At the vdW-DF3-opt2 level, trigonal Pb2TeI2 (space group P-3m1, No. 164) shows a theoretical density of 6.76 g/cm^3 and a formation energy with respect to competing phases of 6 meV atom⁻¹.
At the DFT-r2SCAN level, hexagonal NaTaS2 (space group P63mc, No. 186) shows a theoretical density of 6.27 g/cm^3 and a crystal binding energy relative to isolated atoms of 5.09 eV atom⁻¹.
At the DFT-PBEsol level, trigonal Ba4PtGa2 (space group P-3m1, No. 164) shows a logarithmic average phonon frequency ω_log of 6.7 meV and a λ⟨ω²⟩ of 14 meV².
According to r2SCAN with spin-orbit coupling, monoclinic ordered Sn0.5Ge0.5I2 (space group P21, No. 4) (temperature: 300, doping: 20) has a conductivity effective mass at an electron concentration of 10²⁰ cm⁻³ and 300 K of 0.34 m_e, an n-type PF_max (300 K, τ = 10 fs) of 37.1 μW/(cm K²), an n-type PF_max (best axis, 300 K, τ = 10 fs) of 109.5 μW/(cm K²), a p-type conductivity mass at room temperature and a doping level of 10²⁰ cm⁻³ of 0.59 m_e, a peak thermoelectric power factor (PF) for holes at room temperature with a constant relaxation time of 10 fs of 12.7 μW/(cm K²) and a best-axis power factor S²σ at optimal hole doping at room temperature for a relaxation time of 10 fs of 33.1 μW/(cm K²).
At the r2SCAN+rVV10 level, Ag2PtBr6 (space group I4/m) shows a magnetic moment of 0.00 μB per atom.
At the strained cells' stresses (r2SCAN) level, c-Hf3N4 (temperature: 300, bands: hse06, carriers: electrons, doping: 19) shows a longitudinal modulus used as AMSET input of 372 GPa.
According to DFT-PBE, tetragonal V2Si (space group I4/mmm, No. 139) has an atomic volume of 13.1 Å^3/atom.
According to r2SCAN+rVV10, triclinic NiSe6I2 (space group P-1, No. 2) has an atomic volume of 27.7 Å^3/atom.
At the DFT-r2SCAN level, tetragonal B3N (space group P-4m2, No. 115) shows a theoretical density of 2.88 g/cm^3, a formation energy with respect to competing phases of 328 meV atom⁻¹, a crystal binding energy relative to isolated atoms of 6.20 eV atom⁻¹ and an electronic density of states at the Fermi level N(EF) of 0.08 per eV per atom.
According to DFT-r2SCAN, rhombohedral NaSn2As2 (space group R-3m, No. 166) has a theoretical density of 5.23 g/cm^3, a formation energy with respect to competing phases of -12 meV atom⁻¹ and an electronic density of states at the Fermi level N(EF) of 0.30 per eV per atom.
At the DFT-r2SCAN level, tetragonal LiPt2Ga (space group I4/mmm, No. 139) shows a magnetic moment of 0.00 μB per atom.
According to DFT-r2SCAN, orthorhombic LiInS2 (space group Pmc21, No. 26) has a theoretical density of 3.38 g/cm^3, a formation energy with respect to competing phases of -62 meV atom⁻¹ and a crystal binding energy relative to isolated atoms of 3.60 eV atom⁻¹. In experiments on LiInS2 (Pna21), the density is 3.52 g/cm³ (single crystal, as-grown, yellowish).
According to G0W0 with spin-orbit coupling, BeGeN2 (space group I-42d) has a computed band gap of 4.98 eV. In the lab, BeGeN2 (Pmc21) shows a band gap of 4.9 eV (powder, diffuse reflectance).
According to DFT-r2SCAN, tetragonal Pd6AlSe2 (space group I4mm, No. 107) has an α_sol (flat surface) of 37 %, a Q_LSP (−ε′/ε″) at 633 nm of 0.40, a R(633 nm) of 66 %, a visible light transmission (VLT) at 10 nm film thickness of 23 %, a ΔR between polarizations at 633 nm of 0 points and a ratio of the two largest principal plasma energies (smaller/larger) of 1.
At the optB88-vdW level, triclinic Hg2SCN (space group P-1, No. 2) shows a theoretical density of 6.78 g/cm^3.
According to r2SCAN+rVV10, tetragonal KBaBi2O6 (space group I-42m, No. 121) has a theoretical density of 7.45 g/cm^3, a formation energy with respect to competing phases of -10 meV atom⁻¹, a crystal binding energy relative to isolated atoms of 4.26 eV atom⁻¹ and an electronic density of states at the Fermi level N(EF) of 0.07 per eV per atom.
According to r2SCAN+rVV10, RbZr4S8 (space group I4/m) has a magnetic moment of 0.00 μB per atom.
At the r2SCAN+rVV10 level, CsLiBe2Cl6 (space group P1) shows a computed minimum direct band gap of 6.72 eV.
According to a learned potential, harmonic, on a structure that the potential relaxed and DFT didn't, AgCa3SbO6 (space group R-3c) (element: Sb) has a wavenumber of the lowest-lying q = 0 optical phonon computed with an ML potential (negative for an unstable mode) of 50 cm^-1, an ω_max(Γ) (MLIP, no LO-TO splitting) of 672 cm^-1, a lowest vibrational wavenumber among modes that double the unit cell (machine-learned force field, negative when imaginary) of 48 cm^-1, a largest imaginary phonon frequency from a machine-learning potential (given as negative, 0 if none) of 0 cm^-1, a highest phonon wavenumber calculated with a machine-learning force field of 689 cm^-1 and a ⟨ωph⟩ (ML potential) of 309 cm^-1.
At the DFT-r2SCAN level, SrOs2P2 (space group I4/mmm) shows an atomic volume of 18.7 Å^3/atom.
At the DFT-r2SCAN level, Ti2H3 (space group P42/mcm) shows an atomic volume of 8.2 Å^3/atom.
According to DFT-r2SCAN, LiHoAl2 (space group Fm-3m) (remark: 4f levels left out) has a computed band gap of 0.00 eV.
At the DFT-r2SCAN level, monoclinic Sr7W4O19 (space group C2, No. 5) shows a high-frequency dielectric constant ε∞ (r2SCAN) of 4.24.
At the a learned potential, quasi-harmonic to first order, on a structure that the potential relaxed and DFT didn't level, hexagonal DyZnSn (space group P63/mmc, No. 194) shows a MLIP-predicted c-axis CTE at room temperature of 15.1 ppm/K.
At the DFT-r2SCAN level, orthorhombic Na2SnI4 (space group Fmmm, No. 69) shows a ΔHf of -1.07 eV atom⁻¹.
At the DFT-r2SCAN level, monoclinic BiScO4 (space group C2/c, No. 15) shows a ΔHf of -2.09 eV atom⁻¹.
At the DFT-HSE06 level, monoclinic CaSnSb2Br4 (space group P21/m, No. 11) shows a computed band gap of 1.65 eV.
According to DFT-r2SCAN, orthorhombic GaAsH2Br2 (space group C2221, No. 20) has a magnetic moment of 0.00 μB per atom.
According to DFT-r2SCAN, monoclinic ZnNbVO6 (space group Cm, No. 8) has a high-frequency relative permittivity of 5.08.
At the DFT-r2SCAN level, rhombohedral Lu3InGe4O14 (space group R-3m, No. 166) shows a ΔHf of -2.58 eV atom⁻¹.
According to PBEsol, from the optical spectrum, cubic Th3HgC (space group Pm-3m, No. 221) (wavelength: 450, thickness: 10) has an ωp,intra of 4.74 eV.
According to DFT-r2SCAN, tetragonal BaPd2Ge2 (space group I4/mmm, No. 139) has a magnetic moment of 0.00 μB per atom.